[LDA] TiWCr2C2 (titanium tungsten chromium carbide) (P4mm, No. 99), +1.5% strain applied along the [110] axis: DOS within ~0.2 eV of EF = 0.606 states/eV per atom
[PBE+D3(BJ)] TiPt2Se6 (titanium platinum selenide) (P-3m1, No. 164), -2.4% equibiaxial strain in (0001): DOS within ~0.2 eV of EF = 0.257 states/eV per atom, elastic strain energy = 12.54 meV atom⁻¹, average in-plane stress (tensile positive) = -4.047 GPa
[r²SCAN] intermetallic RuNiCu (Fmm2, No. 42): DOS within ~0.2 eV of EF = 1.359 states/eV per atom, average vF = 2.746 10⁵ m/s
[r²SCAN] Sn7C (P-43m), -4.5% biaxial strain in the (001) plane, other dimensions held: DOS within ~0.2 eV of EF = 0.223 states/eV per atom, elastic strain energy = 48.98 meV atom⁻¹, average in-plane stress (tensile positive) = -6.495 GPa
[PBEsol] BaCaRu2O6 (barium calcium ruthenium oxide) (I-42m, No. 121), lattice fixed to that of SrCaRu2O6: DOS within ~0.2 eV of EF = 0.527 states/eV per atom, spin polarization P close to the Fermi level = -21.50 %, largest local magnetic moment (spin contribution) = 1.156 μ_B
[AM05] RuSi (ruthenium monosilicide) (P63/mmc, No. 194): DOS within ~0.2 eV of EF = 0.508 states/eV per atom, average vF = 2.393 10⁵ m/s, energy difference ΔE with respect to the P213 phase = 305.3 meV atom⁻¹
[PBEsol] NiPdGe (P4/nmm): DOS within ~0.2 eV of EF = 0.171 states/eV per atom
[PBE] intermetallic ZrCo2 (Fd-3m, No. 227), +0.5% equibiaxial strain in (001): DOS within ~0.2 eV of EF = 1.250 states/eV per atom
[PBE] Sc3SnC (Pm-3m): DOS within ~0.2 eV of EF = 0.506 states/eV per atom, polycrystalline shear modulus in the Voigt-Reuss-Hill approximation = 81.57 GPa, Young's modulus (Voigt–Reuss–Hill average) = 193.1 GPa, elastic stiffness constant C11 = 222.5 GPa, elastic stiffness constant C12 = 41.44 GPa, elastic stiffness constant C44 = 76.10 GPa
[LAK] InBAsSb (Pmm2, No. 25), at a pressure of 4.5 GPa: DOS within ~0.2 eV of EF = 0.294 states/eV per atom, average vF = 7.810 10⁵ m/s
[PBEsol] A15 V3Ge, uniaxially strained by +3% along [111], zero transverse strain: DOS within ~0.2 eV of EF = 1.483 states/eV per atom, elastic strain energy = 8.835 meV atom⁻¹, σ_uniaxial (tensile > 0) = 7.409 GPa
[PBE] NaCl-type cupric oxide (remark: doubtful): DOS within ~0.2 eV of EF = 0.761 states/eV per atom, average vF = 4.534 10⁵ m/s, polycrystalline shear modulus in the Voigt-Reuss-Hill approximation = 34.40 GPa, Young's modulus (Voigt–Reuss–Hill average) = 96.95 GPa, elastic stiffness constant C11 = 204.8 GPa, elastic stiffness constant C12 = 164.4 GPa; vs measured: CuO (C2/c): shear modulus 47 GPa (polycrystal, measured elastic data extrapolated to full density), Young's modulus 125 GPa (polycrystal, measured elastic data extrapolated to full density)
[RPBE] intermetallic Cd3Al (I4/mmm, No. 139), at a pressure of 8 GPa: DOS within ~0.2 eV of EF = 0.323 states/eV per atom, average vF = 14.12 10⁵ m/s
[PW91] rock-salt zirconium nitride (Fm-3m, No. 225), +2% strain applied along the [110] axis: DOS within ~0.2 eV of EF = 0.336 states/eV per atom, average vF = 10.01 10⁵ m/s, elastic strain energy = 4.471 meV atom⁻¹, σ_uniaxial (tensile > 0) = 6.303 GPa
[LAK] Ti2HfMoSi4 (titanium hafnium molybdenum silicide) (Pmm2, No. 25): DOS within ~0.2 eV of EF = 0.526 states/eV per atom
[PBEsol] Pb4C3Ge (P-4m2, No. 115), +1.5% equibiaxial strain in (001) (remark: doubtful): DOS within ~0.2 eV of EF = 0.182 states/eV per atom, elastic strain energy = 2.771 meV atom⁻¹